Simulation summary

| Formula | Symmetry | Case | measured | Method | Remark | Result |
|---|---|---|---|---|---|---|
| TiTaMn₄ | No. 12 | - | - | DFT-PBE | - | lattice parameter a 8.235 Å; lattice parameter b 4.784 Å; unit-cell edge length c 7.864 Å; β (conventional cell) 90.00 deg |
| w-BN | P63mc | +2% uniaxial strain along [1-100] | unstrained BN (wurtzite (B4), P63mc): a = 2.55, c = 4.215 Å (X-ray powder diffraction); unstrained BN (wurtzite, P63mc): density 3.49 g/cm³ (296 K) | DFT (LDA) | - | lattice parameter a 2.563 Å; unit-cell edge length c 4.176 Å; volumetric mass density 3.508 g/cm³; average distance from each atom to its closest neighbor 1.556 Å; shortest N nearest-neighbour distance 1.556 Å; first-shell N bond distance (max.) 1.574 Å |
| Ru₃Fe₃S₈ | No. 166 | - | - | DFT-PBE | - | lattice parameter a 6.870 Å; unit-cell edge length c 16.60 Å; volumetric mass density 5.340 g/cm³; average distance from each atom to its closest neighbor 2.229 Å |
| NiTeSe | No. 156 | - | NiTeSe (kitkaite, P-3m1): density 7.22 g/cm³ (natural mineral) | DFT-PBEsol | - | lattice parameter a 3.695 Å; unit-cell edge length c 4.905 Å; volumetric mass density 7.593 g/cm³; average distance from each atom to its closest neighbor 2.457 Å; shortest Se nearest-neighbour distance 2.421 Å; first-shell Se bond distance (max.) 2.421 Å |
| TaNbW2 | P2/m | -2% biaxial strain in the (001) plane | - | DFT-PBEsol | - | lattice parameter a 2.731 Å; lattice parameter b 4.432 Å; unit-cell edge length c 5.428 Å; volumetric mass density 16.42 g/cm³; average distance from each atom to its closest neighbor 2.731 Å; shortest W nearest-neighbour distance 2.731 Å |
| CdMnSSe | No. 160 | - | - | DFT-PBEsol | - | lattice parameter a 3.777 Å; unit-cell edge length c 18.72 Å; volumetric mass density 5.996 g/cm³; average distance from each atom to its closest neighbor 2.628 Å |
| In₂GaN₃ | No. 8 | -2.4% uniaxial strain along [001] | - | DFT-PBE | - | lattice parameter a 12.85 Å; lattice parameter b 3.468 Å; unit-cell edge length c 8.008 Å; volumetric mass density 6.564 g/cm³; average distance from each atom to its closest neighbor 2.050 Å; shortest Ga nearest-neighbour distance 1.951 Å |
| GeS₂ | No. 137 | - | a = 3.469, c = 10.975 Å (powder, Rietveld refinement); GeS2 (orthorhombic, Fdd2): density 3.01 g/cm³ | PBE+D3(BJ) | - | lattice parameter a 3.483 Å; unit-cell edge length c 10.81 Å; volumetric mass density 3.463 g/cm³; average distance from each atom to its closest neighbor 2.248 Å; shortest S nearest-neighbour distance 2.248 Å; first-shell S bond distance (max.) 2.248 Å |
| Cs₄CdNi₃F₁₂ | No. 166 | +1.2% biaxial strain in the (0001) plane | unstrained Cs4CdNi3F12 (R-3m): a = 6.21, c = 30 Å (diffraction) | DFT-r2SCAN | - | lattice parameter a 6.279 Å; unit-cell edge length c 29.70 Å; volumetric mass density 5.148 g/cm³; average distance from each atom to its closest neighbor 2.243 Å; shortest Cd nearest-neighbour distance 2.266 Å; first-shell Cd bond distance (max.) 2.266 Å |
| Hf2Zr3N5 | R-3m | +1.2% uniaxial strain along [1-100] | - | DFT-PBEsol | - | lattice parameter a 3.224 Å; unit-cell edge length c 39.22 Å; volumetric mass density 9.963 g/cm³; average distance from each atom to its closest neighbor 2.249 Å; shortest N nearest-neighbour distance 2.230 Å; first-shell N bond distance (max.) 2.311 Å |
| ordered MoS₀.₇₅Se₀.₅Te₀.₇₅ | No. 6 | +2% biaxial strain in the (001) plane | - | PBE+D3(BJ) | - | lattice parameter a 5.797 Å; lattice parameter b 3.375 Å; unit-cell edge length c 12.95 Å; volumetric mass density 6.698 g/cm³; average distance from each atom to its closest neighbor 2.505 Å; shortest S nearest-neighbour distance 2.394 Å |
| Ge₂VSbTe₅ | No. 156 | +0.8% biaxial strain in the (0001) plane | - | rev-vdW-DF2 | - | lattice parameter a 4.193 Å; unit-cell edge length c 16.55 Å; volumetric mass density 6.298 g/cm³; average distance from each atom to its closest neighbor 2.885 Å; shortest Te nearest-neighbour distance 2.768 Å; first-shell Te bond distance (max.) 3.094 Å |
| WC-type NbN | No. 187 | - | a = 2.95 Å (WC type, Nb-rich limit of homogeneity range); NbN (δ, cubic, Fm-3m): density 8.3 g/cm³ | DFT-PBE | - | lattice parameter a 2.961 Å; unit-cell edge length c 2.882 Å; volumetric mass density 8.111 g/cm³; average distance from each atom to its closest neighbor 2.236 Å |
| La₃Tl | No. 221 | - | a = 5.13 Å (diffraction) | DFT-PBEsol | - | lattice parameter a 4.969 Å; volumetric mass density 8.405 g/cm³; average distance from each atom to its closest neighbor 3.514 Å; shortest La nearest-neighbour distance 3.514 Å; first-shell La bond distance (max.) 3.514 Å |
| TaVNb2O10 | Cm | at 2.5 GPa | - | DFT-r2SCAN | doubtful: the cell's symmetry or starting geometry may have kept it from a lower structure | lattice parameter a 7.570 Å; lattice parameter b 7.470 Å; unit-cell edge length c 6.811 Å |
| Hf₂ZrCr₂N₅ | No. 160 | +1% biaxial strain in the (0001) plane | - | DFT-PBEsol | - | lattice parameter a 3.147 Å; unit-cell edge length c 36.46 Å; volumetric mass density 9.910 g/cm³; average distance from each atom to its closest neighbor 2.159 Å; shortest Zr nearest-neighbour distance 2.240 Å; first-shell Zr bond distance (max.) 2.279 Å |
| IrCo2Ni | P3m1 | - | - | DFT-PBE | - | lattice parameter a 2.616 Å; unit-cell edge length c 16.37 Å; volumetric mass density 12.62 g/cm³; average distance from each atom to its closest neighbor 2.499 Å |
| In3GaTe2Se2 | P3m1 | +1% uniaxial strain along [1-100] | - | r2SCAN+D3(BJ) | - | lattice parameter a 4.135 Å; unit-cell edge length c 34.30 Å; volumetric mass density 5.444 g/cm³; average distance from each atom to its closest neighbor 2.678 Å; shortest In nearest-neighbour distance 2.603 Å; first-shell In bond distance (max.) 2.806 Å |
| KMgSb | No. 129 | -3% biaxial strain in the (001) plane | unstrained KMgSb (P4/nmm): a = 4.812, c = 8.202 Å (diffraction) | DFT (LDA) | - | lattice parameter a 4.579 Å; unit-cell edge length c 8.243 Å; volumetric mass density 3.559 g/cm³; average distance from each atom to its closest neighbor 3.059 Å; shortest K nearest-neighbour distance 3.460 Å; first-shell K bond distance (max.) 3.720 Å |
| YSc₄AlN₆ | No. 99 | -2% biaxial strain in the (001) plane | - | DFT-PBEsol | - | lattice parameter a 3.125 Å; unit-cell edge length c 13.68 Å; volumetric mass density 4.721 g/cm³; average distance from each atom to its closest neighbor 2.128 Å; shortest Sc nearest-neighbour distance 2.056 Å; first-shell Sc bond distance (max.) 2.340 Å |
| TaNb3P4 | C2 | +2.25% uniaxial strain along [100] | - | DFT-r2SCAN | - | lattice parameter a 4.822 Å; lattice parameter b 11.32 Å; unit-cell edge length c 4.714 Å; volumetric mass density 7.533 g/cm³; average distance from each atom to its closest neighbor 2.534 Å; shortest Nb nearest-neighbour distance 2.534 Å |
| BaPbTi₂O₆ | No. 25 | -3% biaxial strain in the (100) plane | - | DFT-PBE | - | lattice parameter a 3.986 Å; lattice parameter b 7.551 Å; unit-cell edge length c 4.469 Å; volumetric mass density 6.621 g/cm³; average distance from each atom to its closest neighbor 2.022 Å; shortest Ti nearest-neighbour distance 1.766 Å |
| ScNbSi₂ | No. 31 | - | - | DFT-PBE | - | lattice parameter a 3.686 Å; lattice parameter b 6.951 Å; unit-cell edge length c 5.174 Å; volumetric mass density 4.862 g/cm³; average distance from each atom to its closest neighbor 2.540 Å |
| ZrMoO5 | Pm | -1% biaxial strain in the (010) plane | - | DFT-PBEsol | - | lattice parameter a 3.883 Å; lattice parameter b 3.769 Å; unit-cell edge length c 6.412 Å; volumetric mass density 4.770 g/cm³; average distance from each atom to its closest neighbor 1.878 Å; shortest O nearest-neighbour distance 1.759 Å |
| ordered InP₀.₇₅As₀.₂₅ | No. 25 | - | - | DFT (LDA) | - | lattice parameter a 4.163 Å; lattice parameter b 8.328 Å; unit-cell edge length c 5.872 Å; volumetric mass density 5.115 g/cm³; average distance from each atom to its closest neighbor 2.536 Å |
| ordered Zr₀.₂₅Hf₀.₇₅Si | No. 6 | -1.2% biaxial strain in the (001) plane | - | DFT-PBE | - | lattice parameter a 5.207 Å; lattice parameter b 3.753 Å; unit-cell edge length c 7.008 Å; volumetric mass density 8.960 g/cm³; average distance from each atom to its closest neighbor 2.575 Å; shortest Zr nearest-neighbour distance 2.698 Å |
| Sc₂Ge₂Se₂S₃ | No. 156 | - | - | rev-vdW-DF2 | - | lattice parameter a 3.821 Å; unit-cell edge length c 15.46 Å; volumetric mass density 4.155 g/cm³; average distance from each atom to its closest neighbor 2.644 Å |
| TiPtTe₄ | No. 10 | at 2 GPa | - | PBE+D3(BJ) | - | lattice parameter a 5.734 Å; lattice parameter b 3.882 Å; unit-cell edge length c 6.619 Å; volumetric mass density 8.492 g/cm³; average distance from each atom to its closest neighbor 2.711 Å; shortest Te nearest-neighbour distance 2.682 Å |
| WSSe | - | sheet | - | DFT-PBE | - | lattice parameter a 3.254 Å; lattice parameter b 16.88 Å; average distance from each atom to its closest neighbor 2.460 Å; separation of the outermost nuclei along the surface normal 3.439 Å |
| Au₅Pd₃Sn₈ | No. 164 | +1.5% biaxial strain in the (0001) plane | - | DFT-r2SCAN | - | lattice parameter a 4.282 Å; unit-cell edge length c 22.25 Å; volumetric mass density 10.59 g/cm³; average distance from each atom to its closest neighbor 2.779 Å; shortest Au nearest-neighbour distance 2.755 Å; first-shell Au bond distance (max.) 2.881 Å |
| Ir₂Co₂P | No. 37 | - | - | DFT-PBE | - | lattice parameter a 6.762 Å; lattice parameter b 7.016 Å; unit-cell edge length c 5.450 Å |
| ordered Ta₀.₅Nb₀.₅N | No. 5 | +0.5% biaxial strain in the (010) plane | - | DFT-PBE | - | lattice parameter a 10.84 Å; lattice parameter b 5.219 Å; unit-cell edge length c 5.865 Å; volumetric mass density 10.78 g/cm³; average distance from each atom to its closest neighbor 2.093 Å; shortest Ta nearest-neighbour distance 2.044 Å |